Computed values

At the PBEsol+DMFT at 600 K with a fixed double counting, paramagnetic level, NbMoMnB2 (P4/mbm) (double counting: fixed, kelvin: 600) shows a paramagnet's gap by DMFT of 0.0 eV, a lasting local moment by DMFT of 1.80 μB and an instantaneous local moment by DMFT of 2.53 μB.
According to PBEsol+DMFT at 600 K with a fixed double counting, paramagnetic, MoMnAl2Ge2 (C2) (double counting: fixed, bands: pbesol, kelvin: 600) has a paramagnet's gap by DMFT of 0.0 eV, a mass enhancement by DMFT of 2.33, an electronic heat capacity coefficient γ by DMFT, per formula unit of 39.5 mJ/(mol K²), a paramagnet's largest lasting local moment along one axis by DMFT of 1.35 μB and a largest instantaneous local moment along one axis by DMFT of 2.34 μB.
At the PBEsol+DMFT at 600 K with a fixed double counting, paramagnetic level, CoPd5Ge3 (Amm2) (double counting: fixed, bands: pbesol, kelvin: 600) shows a paramagnet's gap by DMFT of 0.0 eV, a paramagnet's largest lasting local moment along one axis by DMFT of 1.71 μB and a largest instantaneous local moment along one axis by DMFT of 1.92 μB.
According to PBEsol+DMFT at 600 K with a fixed double counting, paramagnetic, Mg4Hf3VN8 (R-3m) (double counting: fixed, bands: pbesol, kelvin: 600) has a paramagnet's gap by DMFT of 0.0 eV, a mass enhancement by DMFT of 1.88, an electronic heat capacity coefficient γ by DMFT, per formula unit of 26.5 mJ/(mol K²), a paramagnet's largest lasting local moment along one axis by DMFT of 0.86 μB and a largest instantaneous local moment along one axis by DMFT of 1.75 μB.
According to PBEsol+DMFT at 600 K with a fixed double counting, paramagnetic, Co3Si (P63/mmc) (double counting: fixed, bands: pbesol, kelvin: 600) has a paramagnet's gap by DMFT of 0.0 eV, a mass enhancement by DMFT of 1.65, an electronic heat capacity coefficient γ by DMFT, per formula unit of 23.6 mJ/(mol K²), a paramagnet's largest lasting local moment along one axis by DMFT of 0.36 μB and a largest instantaneous local moment along one axis by DMFT of 1.46 μB. Experiment gives Co3Si (phase not stated) a band gap of 0 eV (metallic, no gap).
At the PBEsol+DMFT at 600 K with a fixed double counting, paramagnetic level, ScMn4Ga8 (I4/mmm) (double counting: fixed, bands: pbesol, kelvin: 600) shows a paramagnet's gap by DMFT of 0.0 eV, a paramagnet's largest lasting local moment along one axis by DMFT of 2.05 μB and a largest instantaneous local moment along one axis by DMFT of 2.70 μB.
According to r²SCAN+DMFT at 600 K with a fixed double counting, paramagnetic, Mn3AlC (Pm-3m) (double counting: fixed, bands: r2scan, kelvin: 600) has a paramagnet's gap by DMFT of 0.0 eV, a lasting local moment by DMFT of 1.66 μB and an instantaneous local moment by DMFT of 2.48 μB.
At the PBEsol+DMFT at 600 K, paramagnetic level, CaFe2N3 (Cmc21) (double counting: following, bands: pbesol, kelvin: 600) shows a paramagnet's gap by DMFT of 0.0 eV, a lasting local moment by DMFT of 3.53 μB and an instantaneous local moment by DMFT of 3.73 μB.
At the r²SCAN+DMFT at 600 K with a fixed double counting, paramagnetic level, MnFe3Si4 (R3) (double counting: fixed, bands: r2scan, kelvin: 600) shows a paramagnet's gap by DMFT of 0.0 eV, a mass enhancement by DMFT of 1.48, an electronic heat capacity coefficient γ by DMFT, per formula unit of 17.5 mJ/(mol K²) and a paramagnet's largest lasting local moment along one axis by DMFT of 0.49 μB.
According to r²SCAN+DMFT at 600 K with U = 6 eV, J = 0.98 eV and a fixed double counting, paramagnetic, HfCr2 (Fd-3m) (u: 6.0, j: 0.98, double counting: fixed, bands: r2scan, kelvin: 600) has a paramagnet's gap by DMFT of 0.0 eV, a paramagnet's largest lasting local moment along one axis by DMFT of 0.32 μB and a largest instantaneous local moment along one axis by DMFT of 2.37 μB.
According to PBEsol+DMFT at 600 K with a fixed double counting, paramagnetic, D019 Co3Pt (P63/mmc) (double counting: fixed, bands: pbesol, kelvin: 600) has a paramagnet's gap by DMFT of 0.0 eV, a mass enhancement by DMFT of 2.30, an electronic heat capacity coefficient γ by DMFT, per formula unit of 75.3 mJ/(mol K²), a paramagnet's largest lasting local moment along one axis by DMFT of 1.00 μB and a largest instantaneous local moment along one axis by DMFT of 1.69 μB.
According to r²SCAN+DMFT at 600 K with a fixed double counting, paramagnetic, YScFe2Si2 (P4/nmm) (double counting: fixed, bands: r2scan, kelvin: 600) has a paramagnet's gap by DMFT of 0.0 eV, a paramagnet's largest lasting local moment along one axis by DMFT of 1.10 μB and a largest instantaneous local moment along one axis by DMFT of 2.02 μB.
At the PBEsol+DMFT at 600 K with U = 10 eV, paramagnetic level, Fe3O4 (Imma) (u: 10.0, double counting: following, bands: pbesol, kelvin: 600) (remark: probably too wide) shows a paramagnet's gap by DMFT of 5.1 eV.
According to PBEsol+DMFT at 600 K with a fixed double counting, paramagnetic, brezinaite (Cr3S4) (double counting: fixed, bands: pbesol, kelvin: 600) has a paramagnet's gap by DMFT of 0.0 eV, a paramagnet's largest lasting local moment along one axis by DMFT of 3.61 μB and a largest instantaneous local moment along one axis by DMFT of 3.79 μB.
At the PBEsol+DMFT at 600 K with a fixed double counting, paramagnetic level, Cr6Ga2GeCN2 (Cmcm) (double counting: fixed, bands: pbesol, kelvin: 600) shows a paramagnet's gap by DMFT of 0.0 eV, a mass enhancement by DMFT of 3.33, an electronic heat capacity coefficient γ by DMFT, per formula unit of 118.5 mJ/(mol K²), a lasting local moment by DMFT of 1.88 μB and an instantaneous local moment by DMFT of 2.66 μB.
According to r²SCAN+DMFT at 600 K with a fixed double counting, paramagnetic, Fe11Co2Pd3 (Pm-3m) (double counting: fixed, bands: r2scan, kelvin: 600) has a paramagnet's gap by DMFT of 0.0 eV, a paramagnet's largest lasting local moment along one axis by DMFT of 2.46 μB and a largest instantaneous local moment along one axis by DMFT of 2.71 μB.
According to r²SCAN+DMFT at 600 K with a fixed double counting, paramagnetic, MnTiN (P4/nmm) (double counting: fixed, bands: r2scan, kelvin: 600) has a paramagnet's gap by DMFT of 0.0 eV, a paramagnet's largest lasting local moment along one axis by DMFT of 0.87 μB and a largest instantaneous local moment along one axis by DMFT of 2.28 μB.
According to PBEsol+DMFT at 600 K with J = 0.1 eV and a fixed double counting, paramagnetic, CsTi3Bi3 (Immm) (j: 0.1, double counting: fixed, bands: pbesol, kelvin: 600) has a paramagnet's gap by DMFT of 0.0 eV, a mass enhancement by DMFT of 1.30, an electronic heat capacity coefficient γ by DMFT, per formula unit of 32.3 mJ/(mol K²), a paramagnet's largest lasting local moment along one axis by DMFT of 0.31 μB and a largest instantaneous local moment along one axis by DMFT of 1.47 μB.
According to PBEsol+DMFT at 600 K with a fixed double counting, paramagnetic, MnSn2 (I4/mcm) has a paramagnet's gap by DMFT of 0.0 eV, a largest instantaneous local moment along one axis by DMFT of 3.22 μB and a paramagnet's largest lasting local moment along one axis by DMFT of 2.90 μB.
According to r²SCAN+DMFT at 300 K with a fixed double counting, paramagnetic, Li5NbP3 (Imm2) (double counting: fixed, bands: r2scan, kelvin: 300) has a paramagnet's gap by DMFT of 0.0 eV, a mass enhancement by DMFT of 1.50, an electronic heat capacity coefficient γ by DMFT, per formula unit of 14.1 mJ/(mol K²), a paramagnet's largest lasting local moment along one axis by DMFT of 0.29 μB and a largest instantaneous local moment along one axis by DMFT of 1.74 μB.
According to r²SCAN+DMFT at 600 K with a fixed double counting, paramagnetic, Ir3V2O10 (P42/mnm) (double counting: fixed, bands: r2scan, kelvin: 600) has a paramagnet's gap by DMFT of 0.0 eV, a paramagnet's largest lasting local moment along one axis by DMFT of 0.80 μB and a largest instantaneous local moment along one axis by DMFT of 1.63 μB.
According to PBEsol+DMFT at 600 K with a fixed double counting, paramagnetic, Ti3Mn2CuO (Fd-3m) (double counting: fixed, bands: pbesol, kelvin: 600) has a paramagnet's gap by DMFT of 0.0 eV, a mass enhancement by DMFT of 2.59, an electronic heat capacity coefficient γ by DMFT, per formula unit of 42.9 mJ/(mol K²), a lasting local moment by DMFT of 1.91 μB and an instantaneous local moment by DMFT of 2.74 μB.
According to r²SCAN+DMFT at 600 K with a fixed double counting, paramagnetic, Mn5Co2Al (Pmn21) (double counting: fixed, kelvin: 600) has a paramagnet's gap by DMFT of 0.0 eV and a largest instantaneous local moment along one axis by DMFT of 3.39 μB.
At the r²SCAN+DMFT at 600 K with a fixed double counting, paramagnetic level, FePd2Al3 (P-3m1) (double counting: fixed, bands: r2scan, kelvin: 600) shows a paramagnet's gap by DMFT of 0.0 eV, a paramagnet's largest lasting local moment along one axis by DMFT of 1.04 μB and a largest instantaneous local moment along one axis by DMFT of 1.81 μB.
At the r²SCAN+DMFT at 600 K with a fixed double counting, paramagnetic level, MnGe (P6/mmm) shows a paramagnet's gap by DMFT of 0.0 eV, an instantaneous local moment by DMFT of 2.46 μB and a lasting local moment by DMFT of 1.67 μB. As measured, MnGe (P213) has a band gap of 0 eV (a metal, no gap).
According to r²SCAN+DMFT at 600 K with a fixed double counting, paramagnetic, MgVMo3N6 (P6322) (double counting: fixed, bands: r2scan, kelvin: 600) has a paramagnet's gap by DMFT of 0.0 eV, a paramagnet's largest lasting local moment along one axis by DMFT of 0.90 μB and a largest instantaneous local moment along one axis by DMFT of 1.76 μB.
At the PBEsol+DMFT at 600 K with a fixed double counting, paramagnetic level, antiperovskite MgCo3C (double counting: fixed, bands: pbesol, kelvin: 600) shows a paramagnet's gap by DMFT of 0.0 eV, a mass enhancement by DMFT of 2.00, an electronic heat capacity coefficient γ by DMFT, per formula unit of 24.3 mJ/(mol K²), a paramagnet's largest lasting local moment along one axis by DMFT of 0.38 μB and a largest instantaneous local moment along one axis by DMFT of 1.44 μB.
At the PBEsol+DMFT at 600 K, paramagnetic level, CrIrO6 (R-3) (double counting: following, bands: pbesol, kelvin: 600) shows a paramagnet's gap by DMFT of 0.0 eV, a mass enhancement by DMFT of 1.24, an electronic heat capacity coefficient γ by DMFT, per formula unit of 17.8 mJ/(mol K²), a lasting local moment by DMFT of 0.52 μB and an instantaneous local moment by DMFT of 1.86 μB.
At the r²SCAN+DMFT at 600 K with J = 0.2 eV and a fixed double counting, paramagnetic level, La2MnN4 (Pnma) (j: 0.2, double counting: fixed, bands: r2scan, kelvin: 600) shows a paramagnet's gap by DMFT of 0.0 eV, a mass enhancement by DMFT of 1.29, an electronic heat capacity coefficient γ by DMFT, per formula unit of 16.9 mJ/(mol K²), a paramagnet's largest lasting local moment along one axis by DMFT of 0.34 μB and a largest instantaneous local moment along one axis by DMFT of 1.68 μB.
At the PBEsol+DMFT at 600 K with a fixed double counting, paramagnetic level, CoNi6Ga (P-6m2) (double counting: fixed, bands: pbesol, kelvin: 600) shows a paramagnet's gap by DMFT of 0.0 eV, a mass enhancement by DMFT of 1.94, an electronic heat capacity coefficient γ by DMFT, per formula unit of 69.7 mJ/(mol K²), a paramagnet's largest lasting local moment along one axis by DMFT of 0.93 μB and a largest instantaneous local moment along one axis by DMFT of 1.66 μB.
At the r²SCAN+DMFT at 600 K with a fixed double counting, paramagnetic level, Co2PdZn2 (P41212) shows a paramagnet's gap by DMFT of 0.0 eV, a largest instantaneous local moment along one axis by DMFT of 1.46 μB and a paramagnet's largest lasting local moment along one axis by DMFT of 0.56 μB.
At the PBEsol+DMFT at 600 K with a fixed double counting, paramagnetic level, MoCrC (Pna21) (double counting: fixed, bands: pbesol, kelvin: 600) shows a paramagnet's gap by DMFT of 0.0 eV, a mass enhancement by DMFT of 1.50, an electronic heat capacity coefficient γ by DMFT, per formula unit of 8.0 mJ/(mol K²), a paramagnet's largest lasting local moment along one axis by DMFT of 0.55 μB and a largest instantaneous local moment along one axis by DMFT of 2.10 μB.